Simulation summary

La2HgS4 [C2/m] | DFT-r2SCAN | density 4.98 g/cm³ | energy above competing phases 13 meV/atom | cohesive energy 4.73 eV/atom
ZnSnSbP [Cc] | r2SCAN+rVV10 | density 5.31 g/cm³ | energy above competing phases 24 meV/atom | cohesive energy 3.02 eV/atom
orthorhombic Cr3B4 [Immm, no. 71] | DFT-PBEsol | density 6.08 g/cm³ | energy above competing phases 20 meV/atom | states at Fermi level 0.66 per eV per atom [measured: density 5.76 g/cm³ (theoretical density)]
orthorhombic GeSeS [I212121, no. 24] | DFT-HSE06 | formation energy -0.3 eV per atom
orthorhombic InAgSeS [I212121, no. 24] | DFT-r2SCAN | shear modulus 14 GPa | Young's modulus 39 GPa
monoclinic InMgAgTe3 [Cm, no. 8] | r2SCAN+rVV10 with independent particles and HSE06's gap, where absorption reaches 1 per μm | photon energy at which absorption reaches 1 per μm 1.47 eV
tetragonal BeCdSe2 [I-42d, no. 122] | DFT-r2SCAN | lattice thermal conductivity along a at 300 K by the Boltzmann equation in r2SCAN 7.65 W/(m K) | lattice thermal conductivity along b at 300 K by the Boltzmann equation in r2SCAN 7.65 W/(m K) | lattice thermal conductivity along c at 300 K by the Boltzmann equation in r2SCAN 6.29 W/(m K) | free path beyond which half of the heat is carried at 300 K by the Boltzmann equation in r2SCAN 161.8 nm | mean lattice thermal conductivity with one isotope of each element at 300 K by the Boltzmann equation in r2SCAN 7.40 W/(m K) | share of the heat-carrying phonons' scattering that is by four-phonon collisions at 300 K by the Boltzmann equation in r2SCAN 10.0 %
tetragonal PbCaTe2 [P4/mmm, no. 123] | r2SCAN+rVV10 | density 6.27 g/cm³ | energy above competing phases 8 meV/atom | cohesive energy 3.78 eV/atom
rhombohedral Bi2Ca3Te6 [R-3m, no. 166] | phonons at Γ and the response to a field (r2SCAN+rVV10) | static permittivity, as AMSET was given it 28.0 | polar phonon's effective energy 17 meV
tetragonal TiPbO4 [I41md, no. 109] | DFT-HSE06 | calculated least direct gap 2.52 eV
cesium silver antimony chloride double perovskite(111) [Fm-3m, no. 225] | r2SCAN+rVV10 | ionization potential 5.2 eV
monoclinic CdAg2SiS4 [Pc, no. 7] | r2SCAN+rVV10 | bulk modulus 63 GPa
triclinic Ca3Na5Sb2O10 [P1, no. 1] | r2SCAN+U | electronic permittivity 3.46 | lowest optical vibration at Γ 88 cm⁻¹ | highest vibration at Γ, with the longitudinal shift 626 cm⁻¹ | lowest polar vibration 88 cm⁻¹ | static birefringence 1.019
orthorhombic In2Ca5Sb6 [Pbam, no. 55] | r2SCAN+rVV10 | formation energy -0.9 eV per atom
K2MgSnTe4 [I-42m] | a calculation of effective masses (r2SCAN on HSE06's structure, without spin-orbit coupling) | density-of-states mass of the electrons 0.43 mₑ | density-of-states mass of the holes 2.22 mₑ | mean hole mass 0.76 mₑ | electrons' least distance to the next band, among the states near their edge 2.15 eV | electron mass in the lightest direction 0.43 mₑ | electron mass in the heaviest direction 0.49 mₑ
AgZnGaS3 [I-42d], (105) surface | DFT-r2SCAN | surface energy 0.5 J/m²
monoclinic In3Sr4 [C2/c, no. 15] | DFT-r2SCAN | net magnetic moment 0.0 μB per atom
orthorhombic Ir3Lu2Si5 [Ibam, no. 72] | DFT-r2SCAN | plasma energy in r2SCAN 2.61 eV | resistivity at 300 K of a square wire 8 nm wide in r2SCAN 95.4 μΩ cm | phonon-limited resistivity at 77 K by Ziman's formula in r2SCAN 15.60 μΩ cm | Drude lifetime of the electrons at 300 K in r2SCAN 7.5 fs | rise of the phonon-limited resistivity with temperature at 300 K in r2SCAN 0.370 % per K | ratio of the highest to the lowest resistivity by direction in r2SCAN 1.62
triclinic AuCdO2 [P-1, no. 2] | HSEsol | calculated least direct gap 2.63 eV | calculated band gap with spin-orbit coupling 2.20 eV | density 10.12 g/cm³ | energy above competing phases 57 meV/atom
tetragonal BeAg2GeSe4 [I-4, no. 82] | DFT-r2SCAN | density 5.53 g/cm³ | energy above competing phases 7 meV/atom | cohesive energy 3.35 eV/atom
trigonal yttrium oxyselenide [P-3m1, no. 164] | Boltzmann equation in the hybrid HSE06 | share of the lattice thermal conductivity that is tunnelling between modes at 300 K by the Boltzmann equation in HSE06 0.95 % | ratio of the best direction's lattice thermal conductivity to the worst's at 300 K by the Boltzmann equation in HSE06 1.15 | lattice thermal conductivity in its worst direction at 300 K by the Boltzmann equation in HSE06 12.86 W/(m K) | mean width of the phonons, as a share of their frequency, at 300 K by the Boltzmann equation in HSE06 1.22 % | mean lattice thermal conductivity in HSE06 at 300 K 14.12 W/(m K)
triclinic AlInCu2Se2S2(10-1) [P1, no. 1] | DFT-r2SCAN | surface energy 0.5 J/m²
Ag2CuP4O12 [C2/c] | r2SCAN+U | density 4.06 g/cm³ | energy above competing phases 0 meV/atom
ilmenite-type LiNbO3 [R-3], (0001) surface | DFT-r2SCAN | surface energy 0.3 J/m²
orthorhombic Sr7GeN6 [Pbcn, no. 60] | DFT-r2SCAN | volume 19 Å³ per atom [measured: volume 18.76 Å³/atom (293 K, diffraction)]
triclinic Al9CrO18B2 [P1, no. 1] | r2SCAN+U | bulk modulus 173 GPa
zinc-blende SnSi | DFT-r2SCAN | volume 27 Å³ per atom
hexagonal CuLa3SiSe7 [P63, no. 173] | r2SCAN+rVV10 | density 5.81 g/cm³ | energy above competing phases -58 meV/atom | cohesive energy 5.08 eV/atom [measured: density 5.836 g/cm³ (hexagonal, calculated from X-ray cell)]
tetragonal Nb3Te2 [I4/mmm, no. 139] | r2SCAN+D4 | volume 23 Å³ per atom
crednerite (MnCuO2) | r2SCAN, with HSE06's ε∞ | static dielectric constant 10
8H-ZnS [P63mc] | r2SCANh, of the electrons alone, at long wavelengths | birefringence 0.008 | refractive index 2.275 [measured: ZnS (cubic, F-43m): refractive index 2.35 (at 633 nm, bulk, mean index); ZnS (wurtzite, P63mc): size of the birefringence 0.004 (single crystal, at 1400 nm)]
rhombohedral magnesium orthotellurate [R-3, no. 148] | DD-r2SCANH with spin-orbit coupling | calculated band gap 7.0 eV